Simulation summary

Task: estimate the GGA-PBE result for LaYO3 [P3m1, trigonal].
Answer: V/N 15 Å³ per atom

Q: What does DFT-LDA give for P substituting for Se in Cd3HgSeTe3 [R3m] (1 in 4)?
A: The a-axis lattice constant is 8.914 Å, the cell length c is 10.94 Å, the average distance from the impurity site to the 4 nearest atoms is 2.467 Å and the volume change per atom is -1.140 %.

Task: estimate the GGA-PBE result for Ta2MoCo [Fm-3m, cubic].
Answer: V/N 16 Å³ per atom

Task: estimate the GGA-PBE result for the (010) surface of Zn3STe2 [Cm] (12.6 Å film).
Answer: surface energy γ 0.2 J m-2

Task: estimate the MS2 result for the (010) surface of AlGaPAs [Pmc21] (20.4 Å film).
Answer: computed E_gap 1.3 eV

Q: What does PBEsol+D3 give for Hg3Zn3Se3Te2S [P31m, trigonal]?
A: The computed HOMO-LUMO gap is 0.000 eV.

Task: estimate the GGA-PBE result for In2Al2P3As [Pmm2, orthorhombic].
Answer: a-axis lattice constant 4.090 Å, unit cell dimension b 8.156 Å, cell length c 5.784 Å, mass density 3.885 g cm⁻³, mean nearest-neighbour (NN) spacing 2.457 Å and mean interatomic distance between aluminum and its 4 nearest neighbouring atoms 2.429 Å

Q: What does r2SCAN meta-GGA give for Be2GaTi3(10-10) [P-3m1, trigonal] (film thickness 7.3 Å)?
A: The vacuum work function is 3.8 eV.

Task: estimate the GGA-PBEsol result for vacancy-ordered double perovskite Rb2WCl6(111) [Fm-3m, cubic] (film thickness 22.7 Å).
Answer: density of states N(E) averaged over approximately EF ± 0.2 eV 1.190 states/eV per atom

Task: estimate the GGA-PBE result for TiMoN2(10-10) [P-3m1, trigonal] (film thickness 9.8 Å).
Answer: density of states N(E) averaged over approximately EF ± 0.2 eV 0.441 states/eV per atom

Q: What does GGA-PBE give for a neutral oxygen self-interstitial (O(i)) in Pb2TiNbO6 [P4/mmm, tetragonal] (calculated in a cell of 30 atoms) (remark: doubtful: the average over energy may be far from the value at the Fermi level itself, and can even change the other way)?
A: The density of states N(E) averaged over approximately EF ± 0.4 eV is 0.117 states/eV per atom.

Q: What does revPBE give for tellurium substituting for bromine (Te(Br)) in WSBr [F-43m, cubic] (doped with 25% tellurium)?
A: The computed maximum gap around the Fermi energy is 0.289 eV and the computed HOMO-LUMO gap is 0.000 eV.

Task: estimate the HSE06 hybrid DFT result for KCl(110) (film thickness 6.8 Å).
Answer: electron affinity χ 1.3 eV
In experiments on KCl (Fm-3m), the electron affinity is 0.413 eV.

Q: What does PBE+D3(BJ) give for NbSnS4 [P2/m, monoclinic]?
A: The avg. interlayer spacing is 5.588 Å.

Q: What does r2SCAN meta-GGA give for rock-salt SnTe(110) (film thickness 4.5 Å)?
A: The surface energy γ is 0.2 J m-2.

Task: estimate the AM05 result for TiSi(100) [Cmmm, orthorhombic] (film thickness 10.9 Å) (remark: doubtful: it includes the strain energy of another functional's geometry).
Answer: surface energy γ 1.8 J m-2

Q: What does r2SCAN+D3(BJ) give for SrAuSi3 [I4mm, tetragonal] (at a (001) biaxial strain of +0.75%, indices referred to the ordered structure's axes)?
A: The density of states N(E) averaged over approximately EF ± 0.4 eV is 0.250 states/eV per atom.

Task: estimate the DFT-LDA result for a neutral vacancy on the iridium sublattice (V(Ir)) in IrCu7 [P4/mmm, tetragonal] (calculated in a cell of 32 atoms).
Answer: density of states N(E) averaged over approximately EF ± 0.4 eV 0.444 states/eV per atom

Q: What does PW91 give for ScInN2 [P4/mmm] (remark: doubtful: it includes the strain energy of another functional's geometry)?
A: The energy relative to the composition-weighted average of ScN and InN in their Fm-3m forms is 74.31 meV per atom.

Task: estimate the GGA-PBE result for Fe2HfO4 [Fd-3m, cubic].
Answer: formation energy from the elements -1.8 eV atom⁻¹

Q: What does r2SCAN+D3(BJ) give for a nanosheet of BiSbSeTe2 [P2/m, monoclinic] (1 monolayer)?
A: The formation energy from the elements is -0.2 eV atom⁻¹.

Task: estimate the MS2 result for the (11-20) surface of NbP [P-6m2] (9.9 Å film) (remark: doubtful: it includes the strain energy of another functional's geometry).
Answer: surface energy γ 2.6 J m-2

Q: What does GGA-PBE give for phosphorus substituting for antimony (P(Sb)) in InSb (1 of 16 replaced)?
A: The computed HOMO-LUMO gap is 0.000 eV.

Task: estimate the GGA-PBE result for gallium substituting for zinc (Ga(Zn)) in Mg2ZnO3 [P-3m1, trigonal] (1 of 4 replaced).
Answer: computed maximum gap around the Fermi energy 2.635 eV and computed HOMO-LUMO gap 0.000 eV

Q: What does GGA-PBEsol give for W2MoSi6(001) [C222, orthorhombic] (film thickness 19.8 Å)?
A: The mean nearest-neighbour (NN) spacing is 2.515 Å, the distance between the top and bottom atomic planes of the slab is 17.69 Å and the closest atom–atom distance is 2.428 Å.

Task: estimate the GGA-PBEsol result for VCo2Sn [Fm-3m, cubic].
Answer: V/N 13 Å³ per atom
When it is measured, the volume is 13.46 Å³/atom (diffraction).

Q: What does DFT-LDA give for Ca2Zn2S3Se(11-20) [P3m1, trigonal] (film thickness 8.3 Å)?
A: The E_vac − E_VBM is 5.4 eV.

Task: estimate the GGA-PBEsol result for nitrogen substituting for oxygen (N(O)) in BaTi2As2O [P4/mmm, tetragonal] (1 of 4 replaced).
Answer: density of states N(E) averaged over approximately EF ± 0.4 eV 0.586 states/eV per atom

Q: What does GGA-PBE give for the (111) surface of Cs2SnI6 [Fm-3m] (7.0 Å film)?
A: The surface energy γ is 0.0 J m-2.

Task: estimate the GGA-PBE result for Ni2CuSn [Ama2].
Answer: density of states N(E) averaged over approximately EF ± 0.2 eV 0.590 states/eV per atom

Q: What does GGA-PBEsol give for copper substituting for cadmium (Cu(Cd)) (next to 4 Se) in HgCd3S2Se2 [P3m1, trigonal] (1 of 12 replaced) (remark: doubtful: the moment doesn't fit the electron count, so bands are partly filled on this k-mesh)?
A: The total spin moment ms of the cell is 0.554 μ_B and the largest on-site spin moment is 0.148 μ_B.

Task: estimate the GGA-PBEsol result for ordered NiGe0.5Si0.5(010) [P2_1/m, monoclinic] (film thickness 6.7 Å).
Answer: density of states N(E) averaged over approximately EF ± 0.2 eV 0.418 states/eV per atom